We ran DFT-HSE06 on CuNbO3 [C2/m] (-1% biaxial strain in the (001) plane) and found that its computed band gap is 2.43 eV. In the lab, unstrained CuNbO3 (C2/m) shows a band gap of 1.89 eV (powder, diffuse reflectance).
When Cd₅MgSSe₅ [R3, No. 146] is calculated with WC, the E_f is -0.66 eV atom⁻¹.